formula & symmetry & system & functional & result & experiment \\
\hline
HfTeSe & P3m1 & substitutional S impurity at the Se site ($\mathrm{S_{Se}}$), 1 in 9 & DFT (LDA) & density of states within about 0.4 eV of the Fermi level 0.222 states/eV per atom & - \\
hexagonal MoP & - & - & MACE-MPA-0 (machine-learned potential) & volume 14.2 Å³ per atom & volume 14.35 Å³/atom (diffraction) \\